trigonal In$_{2}$AuCl$_{3}$ in #164, external pressure of 1.5 GPa | PBEsol | V/N: 25 Å³ per atom
trigonal Pb$_{5}$C$_{3}$Ge$_{2}$ in #156, external pressure of 1 GPa | LDA | V/N: 21 Å³ per atom
tetragonal ZrSnSe$_{4}$ in #82, +3% biaxial strain parallel to (110) | SevenNet-0 (machine-learned potential) | V/N: 35 Å³ per atom
rock-salt ScN, -1.5% biaxial strain parallel to (001) | PBEsol | V/N: 11 Å³ per atom [measured: unstrained ScN (Fm-3m): volume 11.46 Å³/atom (diffraction)]